Calculations on RaO (Fm-3m) with TPSS yield a theoretical band gap of 1.89 eV.

Calculations on a sheet of γ′-GaSe (R-3m) (2 layers) with r2SCAN+rVV10 yield a theoretical band gap of 1.88 eV. Experiment gives GaSe (single tetralayer (Se-Ga-Ga-Se), P-6m2) an optical gap of 3.3 eV (monolayer, cathodoluminescence).

With PBEsol, we obtain for the (110) surface plane of LaYAgCu (P4mm) (film 5.0 angstroms in thickness) a theoretical band gap of 0.00 eV.

Calculations on the (100) surface plane of Na3BrI2 (Immm) (film 11.0 angstroms in thickness) with TASK (remark: doubtful: the result may have an error that comes from the set-up or the analysis) yield a theoretical band gap of 5.88 eV.

Calculations on TiV2SnO (Cmcm) with LDA yield a theoretical band gap of 0.00 eV.

With HSEsol, we obtain for TlF3 (Pnma) a theoretical band gap of 3.24 eV.

With HSE12, we obtain for the (11-20) surface plane of Na2Li2CaBi2 (R-3m) (film 12.3 angstroms in thickness) a theoretical band gap of 1.13 eV.

With HSE06, we obtain for HfCo4As2 (P42/mnm) a theoretical band gap of 0.00 eV.

Calculations on the (100) surface plane of MnFeCoNi (I-4m2) (film 3.5 angstroms in thickness) with r2SCAN yield a theoretical band gap of 0.00 eV.

Calculations on Bi8Te9S3 (Pm) with LDA yield a theoretical band gap of 0.66 eV.

With HSE06, we obtain for BeHg3S4 (I-42m) a theoretical band gap of 1.39 eV.

With HSE06, we obtain for the (001) surface plane of Nb6Mo5Cu (Immm) (film 20.2 angstroms in thickness) a theoretical band gap of 0.00 eV.

With PBEsol, we obtain for the (110) surface plane of rock-salt GdP (film 10.0 angstroms in thickness) a theoretical band gap of 0.00 eV.

With LDA, we obtain for the (311) surface plane of L12 Pt3Sn (film 3.6 angstroms in thickness) a theoretical band gap of 0.00 eV.

Calculations on the (010) surface plane of InAl2P2As (Cm) (film 8.0 angstroms in thickness) with MVS yield a theoretical band gap of 2.03 eV.

Calculations on the (001) surface of Zr8Cu (I4/mmm) (4.2 Å film) with PBEsol yield a theoretical band gap of 0.00 eV.